{"compound": "Ag2CuSn", "space_group": "Pm, No. 6", "system": "uniaxial strain ∥ [010]: -0.8%", "method": "PET-MAD-S 1.6 (machine-learned potential)", "atomic volume [Å^3/atom]": 17.3}
{"compound": "AuTaN2", "space_group": "R-3m, No. 166", "method": "TPSS", "remark": "doubtful: it includes the strain energy of another functional's geometry", "formation enthalpy [eV/atom]": -0.38}
{"compound": "ordered Ge0.25Si0.75", "space_group": "R3m, No. 160", "method": "Tersoff (force field)", "atomic volume [Å^3/atom]": 20.6}
{"compound": "Ta2NbP3", "space_group": "P-6, No. 174", "method": "GGA-PBEsol", "computed band gap E_g [eV]": 0.00}
{"compound": "coesite (SiO2)", "space_group": "C2/c", "method": "non-SCC DFTB (tight binding)", "atomic volume [Å^3/atom]": 11.0, "expt.": "volume 11.39 Å³/atom (diffraction)"}
{"compound": "TaHfC2", "space_group": "P4/mmm, No. 123", "method": "GGA-PBE", "mean density of states in a window of roughly ±0.2 eV centred on E_F [states/eV per atom]": 0.271, "⟨v_F⟩ [10⁵ m/s]": 7.909, "directionally averaged bare plasma frequency [eV]": 6.513, "in-plane Drude plasma frequency [eV]": 6.366, "Drude plasma energy ħω_p along the c axis [eV]": 6.797, "ρ × λ (directional average) [10⁻¹⁶ Ω m²]": 9.873}
{"compound": "Hf2ZrS6", "space_group": "C2/m, No. 12", "system": "(001)-plane biaxial strain: +0.5%", "method": "PET-OMAD-S+D3(BJ) (machine-learned potential)", "atomic volume [Å^3/atom]": 20.4}
{"compound": "Zr3Sn3N8", "space_group": "R-3m, No. 166", "method": "HSE06@PBE", "computed E_g^dir [eV]": 3.029}
{"compound": "Ca2Fe2O5", "space_group": "Cc, No. 9", "method": "PBE+U", "formation enthalpy [eV/atom]": -2.46, "expt.": "Ca2Fe2O5 (Pnma): formation enthalpy -2133.8 kJ/mol (298 K)"}
{"compound": "Mg2SnGeO6", "space_group": "R3", "system": "+2% uniaxial strain along [11-20], other dimensions held", "method": "GGA-PBE", "electron effective mass m* [m_e]": 0.29}
{"compound": "Al4As3Sb", "space_group": "Cm", "system": "+3% biaxial strain in the (010) plane", "method": "GGA-PBEsol", "remark": "doubtful", "average ε_∞": 10.90, "orientationally averaged refractive index in the long-wavelength limit": 3.302}
{"compound": "ordered In0.5Ga0.5Se0.5Te0.5", "space_group": "R3m, No. 160", "system": "(0001)-plane biaxial strain: +2.4%", "method": "PBE+D3(BJ)", "energy relative to the unstrained structure [meV atom⁻¹]": 7.684, "direction-averaged in-plane stress σ_ip (positive for tension) [GPa]": 1.714}